Calculated properties

NbSBr2 in #5
functional: rev-vdW-DF2
cell volume per atom: 26 Å^3/atom

C28H20N2O4 in C2/c, at 1.5 GPa
functional: HSE06+D3(BJ)
remark: without LO-TO splitting
highest Γ-point phonon frequency: 3297 cm-1

ordered Mg0.25Zn0.75S0.25Te0.75 in #38, +2% uniaxial strain along [100]
functional: HSE06
CBM effective mass: 0.16 m₀

ordered Mg0.25Cd0.75Se0.5Te0.5 in #65
functional: MACE-MPA-0 (machine-learned potential)
remark: without LO-TO splitting
highest Γ-point phonon frequency: 179 cm-1

Cs2CaZn2S4 in #12
functional: DSH+SOC
computed lowest direct bandgap: 4.496 eV

Co2Pt2NiAl5 in #38, +2.4% uniaxial strain along [010], other dimensions held
functional: PBEsol
net magnetization: 0.1 μB per atom

YTlSe2 in #166, on the lattice of ScTlSe2
functional: r2SCAN
incompressibility: 65 GPa

PtTe5 in #65
functional: PBEsol
cell volume per atom: 29 Å^3/atom

ordered Cd0.5Hg0.5O in #129
functional: HSE06
electronic density of states near the Fermi level (within about 0.2 eV): 0.068 states/eV per atom

In2CS in #115
functional: AM05
remark: doubtful: it includes the strain energy of another functional's geometry
formation enthalpy: 0.2 eV per atom

Li2CN2 in #139
functional: MACE-MPA-0 (machine-learned potential)
cell volume per atom: 12 Å^3/atom
measured: volume 11.78 Å³/atom (diffraction)

C4H7BrINTe2 in #9
functional: HSE06
formation enthalpy: -0.1 eV per atom

InLuGe2O7 in #12
functional: revPBE0
computed lowest direct bandgap: 5.522 eV
median optical excitation energy: 12.38 eV

Ba2ZnUO6 in #225
functional: PBEsol+SOC
computed bandgap: 1.4 eV

Co2Rh3Al3 in #123
functional: PBEsol
calculated density: 8.388 g/cc
average nearest-neighbour interatomic distance: 2.503 Å
unit cell dimension a: 2.888 Å
c-axis length: 12.05 Å
⟨d⟩ from the Rh site to its 14 NNs: 2.715 Å

ZnCN2 in #166
functional: PET-OMAD-S (machine-learned potential)
incompressibility: 118 GPa

ordered YAs0.5P0.5 in #123
functional: SevenNet-0 (machine-learned potential)
cell volume per atom: 24 Å^3/atom

In2AlAsSb2 in #22, +1% uniaxial strain along [001]
functional: r2SCAN
electronic density of states near the Fermi level (within about 0.2 eV): 0.386 states/eV per atom
ΔE vs. the undeformed cell: 0.717 meV per atom
tension-positive uniaxial stress: 0.828 GPa

Fe13Ga3 in #38, at 2.5 GPa
functional: PET-OMat-S (machine-learned potential)
cell volume per atom: 12 Å^3/atom

Cu8Ru in #139
functional: PBEsol
incompressibility: 182 GPa

ZrV3O8 in #8
functional: r2SCAN
average distance from the V site to its first coordination shell: 1.949 Å

TaCo2Cu in #225
functional: HSE12s
electronic density of states near the Fermi level (within about 0.2 eV): 0.097 states/eV per atom

Mn5Co6Al in #65
functional: PBEsol
electronic density of states near the Fermi level (within about 0.4 eV): 0.732 states/eV per atom
spin polarisation in the vicinity of the Fermi level: 74.28 %
maximum atom-resolved spin moment: 2.730 Bohr magnetons

Ca4Sn3O10 in #139
functional: AM05
hole conductivity effective mass (directional harmonic mean): 1.155 m₀